Simulation summary

Within PBEsol, a (100)-oriented surface of tetragonal Al₂InP₃ (space group I4̄m2) (thickness t = 4.0 Å) is found to have a calculated band gap of 1.85 eV.

A (112̄0)-oriented surface of trigonal CrLiPBr (space group P3m1) (thickness t = 7.0 Å) was studied in PBEsol, where its calculated band gap equals 0.17 eV.

Within vdW-DF, a 2D form of 3R-GaSe (1 ML) is found to have a calculated band gap of 2.17 eV. When GaSe (R3m) is measured, the band gap is 3.5 eV (film, doped, 1 layer, 77 K, Scanning tunnelling spectroscopy).

Within PBE, a (001)-oriented surface of monoclinic AlPO₄ (space group P2₁) (thickness t = 9.0 Å) is found to have a calculated band gap of 3.80 eV. In the lab, bulk AlPO4 (phase not stated) shows an optical gap of 8.1 eV.